Compound & Space group & System & Method & Remark & Result & experimental value \\
\hline
KNiO6I & #149 & - & DFT-PBEsol & - & formation energy -0.88 eV/atom & - \\
LaMnNP & #129 & magnetic moments reversed on every other (110) plane & DFT-HSE06 & - & volume 15.9 Å³/atom & - \\
ordered Hf0.25Zr0.75P & #156 & - & PET-OMAD-S (machine-learned potential) & - & volume 18.0 Å³/atom & - \\
Al2TiO5 & #58 & - & DD-PBE0 & - & calculated band gap 6.79 eV & - \\
BaSbH & P1 & -3% biaxial strain in the (010) plane & DFT-PBEsol & - & longest distance from Sb to its first shell of neighbours 2.902 Å; strain normal to the (010) plane 2.361 % & - \\
Sr2HfMoO6 & #225 & - & PBEsol+DMFT & - & largest lasting moment of a d shell in the paramagnet 1.553 μB; largest instantaneous moment of a d shell 2.061 μB; mass enhancement of the quasiparticles 3.328 & - \\
MnZn & #123 & - & DFT (LDA) & - & volume 12.4 Å³/atom & MnZn (Pm-3m): volume 14.47 Å³/atom (diffraction) \\
VCo2Ge & Fm-3m & - & DFT (LDA) & - & magnetic moment 0.49 μB/atom & - \\
YZrFe2CGe2 & #8 & - & DFT-r2SCAN & - & density 7.073 g/cm³; mean distance to the nearest neighbour 2.134 Å; lattice constant a 10.44 Å; lattice constant b 3.832 Å; lattice constant c 6.659 Å; β of the conventional cell 127.7 ° & - \\
Y3Te2S2 & #12 & - & OFR2 & - & density of states within about 0.2 eV of the Fermi level 0.378 states/eV per atom & - \\
Mn3Si2Te6 & #163 & at 6 GPa & DFT-HSE06 & not the ground state & magnetic moment 1.06 μB/atom & - \\
NbPtS2Te2 & #10 & - & rev-vdW-DF2 & - & volume 22.1 Å³/atom & - \\